ordered NiGe₀.₅Si₀.₅ [P2₁, no. 4] / PBEsol / heat of formation -0.4 eV atom⁻¹
Al2B2PN3 [Imm2] / PBE+D3(BJ) / heat of formation -0.7 eV atom⁻¹
PbTiSrBaO₆ [Cm, no. 8] / PBEsol / heat of formation -2.5 eV atom⁻¹
NbGe₂ (niobium digermanide) [P6₂22, no. 180] / PET-MAD-S 1.6 (machine-learned potential) / heat of formation -0.3 eV atom⁻¹ [expt.: formation enthalpy = -87.1 kJ/mol (hexagonal, 298 K, derived from disproportionation temperature and thermodynamic data)]
Cd2ZnS3 [C2] / WC (remark: doubtful: it includes the strain energy of another functional's geometry) / heat of formation -0.7 eV atom⁻¹
SnSiGe [Cm] / PBEsol (remark: doubtful: it includes the strain energy of another functional's geometry) / heat of formation 0.1 eV atom⁻¹
PdTa₂S₆ [C2/m, no. 12] / PET-MAD-S 1.6 (machine-learned potential) (remark: doubtful: it includes the strain energy of another functional's geometry) / heat of formation -1.0 eV atom⁻¹
ordered In₀.₅Al₀.₅BSb₂ [Cm, no. 8] / PET-OMat-S (machine-learned potential) / heat of formation 0.4 eV atom⁻¹
ordered Ge₀.₅SiSn₀.₅C [Cm, no. 8] / PBEsol+D3 (remark: doubtful: it includes the strain energy of another functional's geometry) / heat of formation 0.3 eV atom⁻¹
Ni3In2Bi2 [C2/m] / PBEsol / heat of formation -0.1 eV atom⁻¹
PbMg5S2Se4 [Cm] / PET-OMat-S+D3(BJ) (machine-learned potential) / heat of formation -1.1 eV atom⁻¹
Ge₅SiP₆ [Cm, no. 8] / PBE+D3 (remark: doubtful: it includes the strain energy of another functional's geometry) / heat of formation -0.1 eV atom⁻¹
NiFeSi₂ [P2₁, no. 4] / PBE / heat of formation -0.5 eV atom⁻¹
PbSiGe2 [Pmn21] / PBE / heat of formation 0.2 eV atom⁻¹
ordered Sn₀.₇₅Si₀.₂₅C [P-43m, no. 215] / PBE / heat of formation 0.6 eV atom⁻¹
L12 LaPb3 [Pm-3m] / r²SCAN+SOC (remark: doubtful: it includes the strain energy of another functional's geometry) / heat of formation -0.6 eV atom⁻¹ [expt.: formation enthalpy = -229.3 kJ/mol (300 K, direct isoperibol calorimetry)]
InBP2 [R3m] / PBE / heat of formation 0.1 eV atom⁻¹
W₂NbCN₂ [Cm, no. 8] / PET-OMAD-S (machine-learned potential) / heat of formation -0.7 eV atom⁻¹
Ga₆AlScO₁₂ [P1, no. 1] / SevenNet-0 (machine-learned potential) / heat of formation -2.2 eV atom⁻¹
ordered Na₀.₅Li₀.₅Ga₄ [C2/m, no. 12] / AM05 (remark: doubtful: it includes the strain energy of another functional's geometry) / heat of formation -0.1 eV atom⁻¹
ordered AlAs₀.₈₇₅Sb₀.₁₂₅ [C2, no. 5] / r2SCAN / heat of formation -0.6 eV atom⁻¹
Ir₆Ru [C2/m, no. 12] / MACE-MPA-0 (machine-learned potential) / heat of formation 0.0 eV atom⁻¹
NiAl (nickel monoaluminide) [R-3m, no. 166] / PET-OMat-S (machine-learned potential) / heat of formation -0.4 eV atom⁻¹ [expt.: NiAl (Pm-3m): formation enthalpy = -132.6 kJ/mol (solution calorimetry)]
cubic spinel ZIS / revPBE / heat of formation -0.6 eV atom⁻¹